Computed values

Measurements on AuSn4 (Aea2) find a volume of 24.84 Å³/atom (diffraction). TM predicts that eta-AuSn4 (Ccce) (initial space group Aea2) has a volume of 24 Å³ per atom.

WC gives tetragonal Mg4CuGa (I422) (under 4 GPa) a theoretical band gap of 0.0 eV.

evGW@r2SCAN gives PtSe5SF2 (P1) a theoretical smallest direct gap of 2.278 eV.

EAM (force field) gives orthorhombic Ag7Ni2 (Fmmm) a volume of 16 Å³ per atom.

PET-MAD-S 1.6 (machine-learned potential) predicts that La5YSb6 (C2/m) has a shear modulus (Hill average) of 28.64 GPa, a Young's modulus (Hill average) of 71.98 GPa, a Poisson's ratio (Hill average) of 0.257, a longitudinal speed of sound in a polycrystal of 3.782 km/s, a transverse speed of sound in a polycrystal of 2.163 km/s and an elastic Debye temperature of 220.4 K.

PET-OMAD-S (machine-learned potential) predicts that TiIrCu4 (F-43m) has a formation energy of -0.2 eV per atom.

DFT-PBEsol gives monoclinic Cu2ZnY2S5 (Cm) a formation energy of -1.1 eV per atom.

TM gives rhombohedral CsTcI6 (R-3m) (remark: doubtful: it includes the strain energy of another functional's geometry) a formation energy of -0.6 eV per atom.

DFT-HSE06 predicts that cubic TaNbWMo (F-43m) (uniaxial [001] strain of +1.5%) has a volume of 17 Å³ per atom.

DFT-PBEsol predicts that V2GaC MAX phase (uniaxial [1-100] strain of -1%) has a volume of 12 Å³ per atom.

HISS gives hexagonal PuRhAl (P-62m) (remark: not the ground state) a magnetic moment of 1.8 μB per atom.

DFT-r2SCAN predicts that trigonal europium(III) oxide (Eu2O3) (P-3m1) (using the Lu2O3 cell parameters) has a largest spin moment on one atom of 5.877 μB.

PET-MAD-S 1.6 (machine-learned potential) gives TiIrRhGa (I-4m2) a formation energy of -0.9 eV per atom.

Experiment gives Ag3AsO4 (P-43n) an optical gap of 1.55 eV (from a Tauc plot for direct transitions, at an unstated temperature, by diffuse reflectance, on a powder). DFT-HSE06 predicts that cubic silver arsenate (Ag3AsO4) (P-43n) (remark: doubtful) has a theoretical band gap of 1.2 eV.

r2SCAN+rVV10 gives tetragonal TiFe2Zn (P4/mmm) (using the TiFe2Cd cell parameters) (remark: doubtful) a density of states within about 0.2 eV of the Fermi level of 0.690 states/eV per atom, a mean Fermi velocity of 2.928 10⁵ m/s, a spin polarisation near the Fermi level of -40.63 % and a largest spin moment on one atom of 2.891 μB.

Experimentally, NiMoO4 (C2/m) has an ordered moment of 1.62 μB (for Ni, 1.5 K, neutron powder diffraction). DFT-r2SCAN gives wolframite-type nickel molybdate (P2/c) a largest spin moment on one atom of 1.639 μB.

DFT-PBEsol predicts that orthorhombic SrPbSnO4 (Cmcm) has a theoretical smallest direct gap of 2.815 eV.

WC gives tetragonal CaPbTe2 (P4/mmm) a theoretical band gap of 0.9 eV.

DFT (LDA) gives C2F3N (P21/c) (at 1.5 GPa) (remark: doubtful) an electron effective mass of 2.96 electron masses.

LAK gives rhombohedral cupric oxide (CuO) (R3m) a density of states within about 0.2 eV of the Fermi level of 1.142 states/eV per atom.

CHGNet 0.3.0 (machine-learned potential) predicts that trigonal SrRuFeO6 (P-31c) (-3% (0001) biaxial strain) has an energy relative to the unstrained cell of 8.866 meV/atom and a mean in-plane stress, positive in tension of -3.772 GPa.

vdW-DF predicts that C12H8AgN5O3 (C2) (at 3 GPa) has a theoretical smallest direct gap of 1.556 eV.

DFT-PBEsol gives tetragonal Ba2Pb2As2O (I4/mmm) (using the Ba2Ca2As2O cell parameters) a theoretical band gap of 0.0 eV.

DFT-PBEsol gives monoclinic TlZn2I5 (C2) (remark: doubtful) a hole mass (harmonic mean over directions) of 0.862 m_e.

v2-sregTM predicts that trigonal Ir7RhNi2 (P3m1) has a theoretical band gap of 0.0 eV.

MACE-MPA-0 (machine-learned potential) predicts that AgCd2GaO4 (C2) has a volume of 16 Å³ per atom.

DFT-HSE06 predicts that orthorhombic Ca2MgCo2 (Immm) (remark: doubtful: the run may have ended in a false, metastable or unconverged electronic or spin state) has a magnetic moment of 0.6 μB per atom.

BEEF-vdW gives Hf3IrPdIn3 (P-6) (+1% biaxial strain in the (11-20) plane) a density of states within about 0.2 eV of the Fermi level of 0.411 states/eV per atom.

MACE-MPA-0 (machine-learned potential) gives Ga2B5N6P (R3m) (-1% biaxial strain in the (0001) plane) a volume of 8 Å³ per atom.

SevenNet-l3i5 (machine-learned potential) gives orthorhombic Y2Fe2In (Cmmm) a shear modulus (Hill average) of 25.03 GPa, a Young's modulus (Hill average) of 67.25 GPa, a Poisson's ratio (Hill average) of 0.343, a longitudinal speed of sound in a polycrystal of 4.074 km/s, a transverse speed of sound in a polycrystal of 1.989 km/s and an elastic Debye temperature of 240.3 K.

PET-OMat-S (machine-learned potential) predicts that tetragonal MgFePd6 (P4/mmm) (+2% (001) biaxial strain) has an energy relative to the unstrained cell of 4.086 meV/atom and a mean in-plane stress, positive in tension of 2.130 GPa.

MS-B86bl gives orthorhombic SrAg2Pd (Cmcm) a density of states within about 0.2 eV of the Fermi level of 0.325 states/eV per atom.